Computed values

Fe2Co2Al (R-3m, no. 166) | r²SCAN | volume per atom: 11.6 A^3/atom
CsCdAs (P63/mmc, no. 194), compare: structure | LDA | LDA equilibrium volume: 32.44 A^3/atom | LDA-calculated formation enthalpy ΔHf at 0 K: -0.411 eV/atom
V3SiB5 (Cmcm, no. 63) | GGA-PBE | heat of formation: -0.69 eV/atom
Li11Co6O18 (P1) | r²SCAN+U | heat of formation: -1.59 eV/atom
KPbFe2O3F3 (Pc, no. 7), transition: Néel | r²SCAN+U fit to orders | Curie-Weiss temperature from energy mapping: -1159 K | width of the magnon spectrum from mapping the energies of magnetic orders onto a spin model: 113 meV | spin-wave velocity (total-energy mapping): 40.3 km/s
scheelite-type LuAsO4 | r²SCAN | shear elastic modulus: 84 GPa | E-modulus: 216 GPa
Si3B3O9(BO3) (P1, no. 1) | GGA-PBE | volume per atom: 27.5 A^3/atom
NbMo3Mn3 (P-6m2, no. 187) | r²SCAN+rVV10 | volume per atom: 14.5 A^3/atom
orthorhombic LiMgN | AFQMC on cohesion (against r²SCAN+rVV10) | auxiliary-field quantum Monte Carlo correction to the cohesive energy: -0.07 eV/atom
FeOCl (Pca21, no. 29) | r²SCAN+U | density ρ: 2.78 g/cm^3 | energy relative to competing phases: 83 meV atom⁻¹ [measured: FeOCl (Pmmn): density 3.606 g/cm³ (single crystal, X-ray density)]
BaAlH5 (Pna21, no. 33), gap: G0W0, wavelength: 589, thickness: 500 | r²SCAN | calculated Kane energy at the minimum direct band gap: 0.57 eV
Na2Si2O5 (Ccc2, no. 37) | HSE06 | calculated energy band gap: 6.22 eV
BaSrAuAs (F-43m, no. 216) | GGA-PBE | volume per atom: 30.2 A^3/atom
SiB6 (R-3m, no. 166) | GGA-PBE | bulk modulus B: 176 GPa
Sr2Hf2Ta2O11 (P-1, no. 2), compare: mixture | LDA against the same mixture | LDA energy relative to the mixture of competing phases: 19 meV atom⁻¹
PbSnS2 (Pmn21, no. 31) | HSE06 | calculated energy band gap: 0.24 eV [measured: PbSnS2 (Pnma): optical gap 1.05 eV]
CsRb4Cl5 (Pmmn, no. 59) | r²SCAN+rVV10 | magnetic moment: 0.00 μB per atom
Fe2TeO6 (P42/mnm, no. 136) | r²SCAN+U | volume per atom: 10.8 A^3/atom [measured: volume 10.69 Å³/atom (diffraction)]
NaHF2 (I-42d, no. 122) | GGA-PBE | volume per atom: 16.9 A^3/atom [measured: NaHF2 (R-3m): volume 11.98 Å³/atom (diffraction)]
BeThF6 (Fm-3m) | r²SCAN | density ρ: 4.66 g/cm^3 | energy relative to competing phases: 217 meV atom⁻¹ | E_coh per atom: 5.75 eV/atom
Rh2MnIn (Fm-3m) | r²SCAN | density ρ: 10.21 g/cm^3 | DOS at the Fermi level: 0.33 per eV per atom
HfVMo (Imma, no. 74) | r²SCAN | density ρ: 10.61 g/cm^3 | E_coh per atom: 5.70 eV/atom | DOS at the Fermi level: 1.11 per eV per atom
NaGdSiS4 (Pnma) | r²SCAN | volume per atom: 24.2 A^3/atom
CaPd2O4 (I41/a, no. 88) | GGA-PBE | density ρ: 6.00 g/cm^3 | energy relative to competing phases: 67 meV atom⁻¹ | E_coh per atom: 4.29 eV/atom | DOS at the Fermi level: 0.83 per eV per atom
HfZrSi4 (I-4m2, no. 119) | r²SCAN | magnetic moment: 0.00 μB per atom
K2SnGeF6 (Pm, no. 6) | G₀W₀@r²SCAN | calculated difference between the direct and fundamental G0W0 band gaps without excitonic effects: 0.08 eV
LiBS2 (I-42d, no. 122) | r²SCAN+rVV10 | density ρ: 2.33 g/cm^3 | E_coh per atom: 4.45 eV/atom
PSI3 (P21/m) | r²SCAN+D4 | volume per atom: 42.8 A^3/atom
o-B6Se | diffusion Monte Carlo on cohesion (with LDA's fixed nodes, against r²SCAN+rVV10) | cohesive energy correction ΔE_coh from diffusion quantum Monte Carlo: -0.26 eV/atom
RbMnCl3 (P63/mmc, no. 194) | r²SCAN | magnetization μ_0M (r2SCAN): 0.00 T
Pd3Cu4Be8 (I4/mmm, no. 139) | r²SCAN | volume per atom: 10.2 A^3/atom
VAu2 (P6/mmm) | GGA-PBE | heat of formation: 0.10 eV/atom